First-principles data

Compound & Space group & System & Method & Result & measured \\
\hline
In3Al2P5 & C2/m & - & DFT-r2SCAN & calculated E$_g$ 0.00 eV & In3Al2P5 (alloy, P63mc): band gap 2.23 eV (nanostructure, 300 K, photoluminescence) \\
beta-Al2TiO5 & Cmcm & - & RS-DDH & calculated max. energy gap near E$_F$ 5.708 eV; calculated energy separation between the highest filled and lowest empty states 5.708 eV & - \\
Pt$_3$Cu intermetallic & R$\bar{3}$m, No. 166 & (11$\bar{2}$0) surface, 8.2 Å thick film & DFT-PBEsol & work function φ 5.26 eV & - \\
Pd$_5$Ni$_7$ intermetallic & - & (100) film, ~12 Å slab cut parallel to {10-12} of the hexagonal parent structure, with Fe occupying the outermost Pd sites & DFT-r2SCAN & D(E) averaged from about 0.2 eV below to about 0.2 eV above E$_F$ 0.876 states/eV per atom; DOS spin polarization near E$_F$ -70.10 %; highest spin moment of any atom 3.256 Bohr magnetons & - \\